1. monoclinic WO3 [P21/c], -1% uniaxial strain along [100]: HSE06 (remark: without LO-TO splitting) highest phonon wavenumber at q = 0 (without LO–TO splitting) 1113 cm^-1
2. Sn2Cd2SSe3 [#25], on the lattice of Pb2Sn2SSe3: PBEsol (remark: without LO-TO splitting) highest phonon wavenumber at q = 0 (without LO–TO splitting) 183 cm^-1
3. AuTiZr2 [#123], +1.6% biaxial strain in the (100) plane: EAM (force field) (remark: without LO-TO splitting) highest phonon wavenumber at q = 0 (without LO–TO splitting) 224 cm^-1
4. Zn4CdS2Te3 [#160], +0.8% biaxial strain in the (10-10) plane: MACE-MPA-0+D3(BJ) (machine-learned potential) (remark: without LO-TO splitting) highest phonon wavenumber at q = 0 (without LO–TO splitting) 293 cm^-1
5. Zn3Hg2CdTe6 [#156]: PET-MAD-S 1.6+D3(BJ) (machine-learned potential) (remark: without LO-TO splitting) highest phonon wavenumber at q = 0 (without LO–TO splitting) 195 cm^-1
6. CsKScInCl6 [R3]: PBEsol (remark: without LO-TO splitting) highest phonon wavenumber at q = 0 (without LO–TO splitting) 273 cm^-1
7. BBr3 [#176], at 3 GPa: r2SCAN+D3(BJ) (remark: without LO-TO splitting) highest phonon wavenumber at q = 0 (without LO–TO splitting) 803 cm^-1
8. CrTiC2 [#160], on the lattice of TiMoC2: PBEsol (remark: without LO-TO splitting) highest phonon wavenumber at q = 0 (without LO–TO splitting) 624 cm^-1
9. YNa2SbTe4 [#10]: PET-OMat-S (machine-learned potential) (remark: without LO-TO splitting) highest phonon wavenumber at q = 0 (without LO–TO splitting) 174 cm^-1
10. Mg3CaSe4 [#8], at 2 GPa: r²SCAN (remark: without LO-TO splitting) highest phonon wavenumber at q = 0 (without LO–TO splitting) 325 cm^-1
11. BaAu2Sn2 [I4/mmm]: r²SCAN (remark: without LO-TO splitting) highest phonon wavenumber at q = 0 (without LO–TO splitting) 136 cm^-1
12. Ag2RuSc3 [#123], +1% uniaxial strain along [001]: PET-OMat-S (machine-learned potential) (remark: without LO-TO splitting) highest phonon wavenumber at q = 0 (without LO–TO splitting) 282 cm^-1
13. Al3Ta2Hf2 [#191]: HSE06 (remark: without LO-TO splitting) highest phonon wavenumber at q = 0 (without LO–TO splitting) 484 cm^-1
14. BaAlAu2Ga [I-4m2]: PET-OMat-S (machine-learned potential) (remark: without LO-TO splitting) highest phonon wavenumber at q = 0 (without LO–TO splitting) 215 cm^-1
15. Mg2NiN2 [C2/m]: r²SCAN (remark: without LO-TO splitting) highest phonon wavenumber at q = 0 (without LO–TO splitting) 734 cm^-1
16. rock-salt ZnO, +1% uniaxial strain along [001], other dimensions held: PET-OMat-S (machine-learned potential) (remark: without LO-TO splitting) highest phonon wavenumber at q = 0 (without LO–TO splitting) 215 cm^-1; vs experiment: unstrained ZnO (P63mc): highest zone-centre phonon 551.7 cm⁻¹ (single crystal, 10 K, inelastic neutron scattering)
17. AlGeTe3 [#162], on the lattice of AlSiTe3: LDA (remark: without LO-TO splitting) highest phonon wavenumber at q = 0 (without LO–TO splitting) 304 cm^-1
18. AlAg4 [#71]: EAM (force field) (remark: without LO-TO splitting) highest phonon wavenumber at q = 0 (without LO–TO splitting) 236 cm^-1
19. Cs2PbBr4 [C2/m], +2% biaxial strain in the (010) plane, other dimensions held: PBEsol (remark: without LO-TO splitting) highest phonon wavenumber at q = 0 (without LO–TO splitting) 119 cm^-1
20. AlAgS2 [#156], +3% biaxial strain in the (0001) plane: r²SCAN (remark: without LO-TO splitting) highest phonon wavenumber at q = 0 (without LO–TO splitting) 418 cm^-1
21. LiRbO [#216]: PBEsol (remark: without LO-TO splitting) highest phonon wavenumber at q = 0 (without LO–TO splitting) 268 cm^-1
22. Zn7MgS7Se [#156]: r²SCAN (remark: without LO-TO splitting) highest phonon wavenumber at q = 0 (without LO–TO splitting) 402 cm^-1
23. ZrOHI [#166]: HSE06+D3(BJ) (remark: without LO-TO splitting) highest phonon wavenumber at q = 0 (without LO–TO splitting) 1325 cm^-1
24. Cd2Cs2SPo2 [#12], +1% uniaxial strain along [001]: HSE06 (remark: without LO-TO splitting) highest phonon wavenumber at q = 0 (without LO–TO splitting) 310 cm^-1